Calculated properties

Calculations on the (310) barium bismuthate surface [Pm-3m] with DFT-r2SCAN (remark: perhaps lowered by a distortion) yield a surface energy σ of 0.55 J m⁻². Calculations on YCoNi [Imma] with DFT-r2SCAN yield an atomic volume of 15.3 A^3/atom. With r2SCAN+rVV10, we obtain for magnesium orthogermanate [Fd-3m] an E_f of -2.62 eV/atom. With DFT-r2SCAN, we obtain for the (001) Sr2Ta5O9 surface [P4/mmm] a surface energy σ of 1.22 J m⁻². Calculations on 1T-zirconium ditelluride [P-3m1] with r2SCAN+rVV10 yield a bulk elastic modulus of 27 GPa. Calculations on ScZr4N4 [C2/m] (spin-orbit: if heavy) with DFT-r2SCAN yield an ω_log (r2SCAN, with any SOC correction) of 29.0 meV, a r2SCAN London penetration depth λL in the clean limit, including any SOC correction of 66 nm, a ξ0 (clean limit, r2SCAN + any SOC correction) of 59 nm, a superconducting gap variation across the Fermi surface (r2SCAN, SOC-corrected where applicable) of 43 %, a r2SCAN λ⟨ω²⟩ with spin-orbit correction where applied of 942 meV² and a thermodynamic critical magnetic field at 0 K of 65 mT. With DFT-r2SCAN, we obtain for ZnInAlSe4 [I-4] an atomic volume of 26.0 A^3/atom. With DFT-r2SCAN, we obtain for LuPtGe [Pnma] a minimum Grüneisen parameter of zone-center modes above 50 cm⁻¹ of 0.73, a Gruneisen parameter of the highest-frequency Gamma-point phonon of 1.68, a frequency shift per unit pressure of the highest Gamma-point phonon of 2.87 cm⁻¹ per GPa, a highest Γ-point phonon frequency without LO–TO splitting of 237 cm^-1, a pressure derivative of the highest Raman-active phonon frequency of 2.87 cm⁻¹ per GPa and a bulk modulus under hydrostatic pressure of 138 GPa. With DFT-r2SCAN, we obtain for Ho2C2Te [C2/c] an atomic volume of 19.7 A^3/atom. With DFT-HSE06, we obtain for lead tetraborate [Pmn2_1] a net magnetization of 0.00 μ_B/atom. Calculations on NdAgO2 [R-3m] (temperature: 300, mass of: Ag, mass: 25.0) with Boltzmann equation in the hybrid HSE06, with Ag's mass set to 25 yield a proportion of lattice thermal conductivity due to interband phonon tunnelling at 300 K (Boltzmann transport, HSE06, modified mass for one element) of 0.80 %, a 4ph share of the total scattering rate of heat-carrying phonons at 300 K (HSE06 phonon BTE, mass substitution on one element) of 16.4 %, a MFP above which phonons carry half of the heat at 300 K (HSE06 Boltzmann transport, mass of one element altered) of 190.1 nm, a HSE06 phonon BTE thermal conductivity in the a direction at 300 K with a modified mass for one atomic species of 17.63 W/(m K), a HSE06 phonon thermal conductivity in the b direction at 300 K from Boltzmann transport theory with one element's mass artificially altered of 17.63 W/(m K) and a κ_lat,c (300 K, BTE, HSE06, mass substitution on one element) of 18.70 W/(m K). With ensemble Monte Carlo (on r2SCAN's valleys corrected by HSE06, with an input set by hand), we obtain for MgGa2SiN4 [I-42m] (bands: hse06, direction: fastest, kelvin: 300, field: 300, length: 50, height: 1.52) (remark: with an input chosen by hand) a maximum electron drift velocity of 2.68 10⁷ cm/s, an electric field to reach 90% of the maximum electron drift velocity of 240 kV/cm, an electric field at peak electron drift velocity of 360 kV/cm, a relative decrease in electron velocity between the peak-velocity field and twice that field of 24 %, a drift velocity of electrons in an electric field of 300 kV/cm of 2.61 10⁷ cm/s and an electron ⟨E⟩ at 300 kV/cm of 0.308 eV. With r2SCAN+rVV10, we obtain for the (012) Hf2Sn surface [Pnma] a surface energy σ of 1.90 J m⁻². With DFT-HSE06, we obtain for Be2SeS [P-4m2] a net magnetization of 0.00 μ_B/atom. With r2SCAN+rVV10, we obtain for the (310) Fe3Co7 surface [C2/m] a surface energy σ of 3.03 J m⁻². Calculations on CaYO2(O2) [Cm] with HSE06, on the structure from r2SCAN yield an ε∞ of 3.20. With DFT-r2SCAN, we obtain for the (110) Mg2ZrIn3 surface [Cmmm] a surface energy σ of 0.96 J m⁻². Calculations on Pb2OSe [C2/c] with DFT-r2SCAN yield a shear modulus μ of 12 GPa and a Young's modulus of 33 GPa. Measurements on MnGeO3 (Pbca) find a volume of 12.20 Å³/atom (diffraction). Calculations on clinopyroxene manganese metagermanate with r2SCAN+U yield an atomic volume of 11.9 A^3/atom. Calculations on ordered Ga0.5Al0.5Sb [R3m] with DFT-r2SCAN yield a calculated Kane energy at the minimum direct band gap of 9.34 eV. With DFT-r2SCAN, we obtain for Ir3B2 [Fdd2] a mass per unit volume of 16.73 g/cm³, an energy above the convex hull of competing phases of 31 meV atom⁻¹, an E_coh of 6.96 eV/atom and a total DOS at the Fermi energy of 0.57 per eV per atom. In experiments on PbBiO2Cl (Cmcm), the density is 8.16 g/cm³ (perite). Calculations on PbBiO2Cl [Cmcm] with r2SCAN+rVV10 yield a mass per unit volume of 8.31 g/cm³, an energy above the convex hull of competing phases of -73 meV atom⁻¹ and an E_coh of 3.99 eV/atom. Calculations on Na4ZnTeO6 [C2] with DFT-r2SCAN yield a net magnetization of 0.00 μ_B/atom. With DFT-r2SCAN, we obtain for TiBi2H [R3m] a net magnetization of 0.00 μ_B/atom. Calculations on Sr2SnBi2 [Cmc2_1] with DFT (LDA) yield a net magnetization of 0.00 μ_B/atom. Calculations on Y4ThN4 [I4/m] with Eliashberg theory (on r2SCAN's linear response, with PBEsol's spin-orbit correction) yield a r2SCAN λ⟨ω²⟩ with spin-orbit correction where applied of 462 meV² and an ωln of 25.0 meV. With r2SCAN+rVV10, we obtain for PbSb2O6-type strontium metaantimonate an E_f of -2.14 eV/atom. Calculations on the (201) Hf2ZrN4 surface [Pnma] with r2SCAN+rVV10 yield a surface energy σ of 1.83 J m⁻². With r2SCAN+rVV10, we obtain for ordered Sn0.5Ge0.5S2 [P2/m] a lattice thermal conductivity along the most conductive direction at 300 K (dispersion-corrected r2SCAN) of 9.5 W/(m K). Calculations on Mg2Al2Se4S [P-3m1] with DFT-HSE06 yield a calculated VBM–CBM gap of 2.35 eV. Calculations on Fe2Pt [I4_1/amd] with r2SCAN+DMFT at 600 K with a fixed double counting yield a visible light transmittance of a 10 nm metal film (DMFT) of 18 %, a paramagnetic gap from the DMFT optics calculation of 0.0 eV, a ratio of DMFT to DFT optical spectral weight up to 0.5 eV of 53 %, a DMFT-calculated linear absorption coefficient for 5000 nm light of 36.0 per μm, a reflectivity at 5000 nm (DMFT) of 87 % and a solar absorptance αs of a planar surface (DMFT) of 29 %. With r2SCAN+rVV10, we obtain for Sm3TaO7 [C222_1] a mass per unit volume of 8.04 g/cm³ and an energy above the convex hull of competing phases of -31 meV atom⁻¹.